DFT results

hexagonal ZrPtAl intermetallic (space group P6̄2m) by r2SCAN -> net spin moment 0.00 Bohr magnetons per atom
orthorhombic NaGaSe₂ (sodium gallium selenide) (space group Pna2₁) by r2SCAN -> compression modulus 25 GPa
cubic W₃₁Rh intermetallic (space group Fm3̄m) by r2SCAN -> mean atomic volume 15.8 A^3/atom
triclinic Ca₃₂Ti₇WN₃₂ (calcium titanium tungsten nitride) (space group P1), (011) surface by r2SCAN (remark: may be polar) -> surface energy per unit area 0.97 J/m^2
MgNbN2 (space group P63/mmc) by r2SCAN -> E_form -1.25 eV atom⁻¹
tetragonal CoRuAl₂ intermetallic (space group P4/mmm) by r2SCAN -> E_form -0.63 eV atom⁻¹
ZrAsS (space group Immm), neutral S vacancy by r²SCAN+rVV10 -> change in total cell magnetization due to one vacancy 0.00 μB
TiO2-II (space group Pbcn) by HSE06 -> computed energy gap 4.24 eV [measured: TiO2 (Pbcn): band gap 3.18 eV (powder, nanostructure, valence-loss EELS and UV-VIS diffuse reflectance)]
TmMoO4 (space group C2/c) by r2SCAN -> mean atomic volume 11.7 A^3/atom
orthorhombic V₁₁Ge₈ (vanadium germanide) (space group Pnma) by r2SCAN -> density 7.06 g cm⁻³, E_compound − E_competing phases -1 meV/atom, cohesive energy (E_coh) 4.73 eV atom⁻¹, DOS at the Fermi level 0.54 per eV per atom [measured: density 6.89 g/cm³ (orthorhombic)]
orthorhombic ScIrCu intermetallic (space group Imma), (100) surface by r2SCAN -> surface energy per unit area 1.94 J/m^2
LaCrO4 (space group P21/c), (001) surface by HSE06, as a correction to r²SCAN+rVV10 -> HSE06 depth of the valence band maximum below the vacuum level 6.39 eV, depth of the HSE06 conduction band edge below the vacuum level at the most stable surface 4.09 eV
La2InO2 (space group I4/mmm), neutral O vacancy, O-rich by r2SCAN -> E_form 6.16 eV
monoclinic Ag₂Au₅ intermetallic (space group C2/c) by r2SCAN -> net spin moment 0.00 Bohr magnetons per atom
FeB-type thorium monosilicide by r2SCAN -> compression modulus 98 GPa
monoclinic Ga₃AsTe₂Se (space group Cm), vanadium atom occupying a gallium lattice site by r²SCAN+rVV10, against HSE06's band edges -> acceptor level above the VBM 1.07 eV, deepest defect level measured from the nearest band edge 0.32 eV
Ta2CF2 (space group P-3m1) by r2SCAN -> density 10.84 g cm⁻³, cohesive energy (E_coh) 6.79 eV atom⁻¹, DOS at the Fermi level 0.22 per eV per atom
rhombohedral La₈Ge₃SbTe₄ (space group R3̄m) by r²SCAN+rVV10 -> net spin moment 0.00 Bohr magnetons per atom
rhombohedral Rb₆SBr₄ (space group R3̄c), (112̄0) surface by r²SCAN+rVV10 -> ionisation energy 3.42 eV
orthorhombic Mg₂Pd₅Cd intermetallic (space group Pbam) by r2SCAN -> net spin moment 0.00 Bohr magnetons per atom
tetragonal LaCoSn₂ intermetallic (space group P4/nmm) by r²SCAN+rVV10 -> net spin moment 0.00 Bohr magnetons per atom
hexagonal NbFe₆Ge₆ (niobium iron germanide) (space group P6/mmm) by r2SCAN -> density 8.11 g cm⁻³, E_compound − E_competing phases 11 meV/atom, cohesive energy (E_coh) 4.55 eV atom⁻¹, DOS at the Fermi level 0.49 per eV per atom
CdZn3Se4 (space group P-43m) by r²SCAN, with the LDA for the positron -> positron lifetime in the defect-free lattice 241 ps
olivine-type Mn₂SiS₄ by r2SCAN -> modulus of rigidity (G) 31 GPa, Young's modulus 80 GPa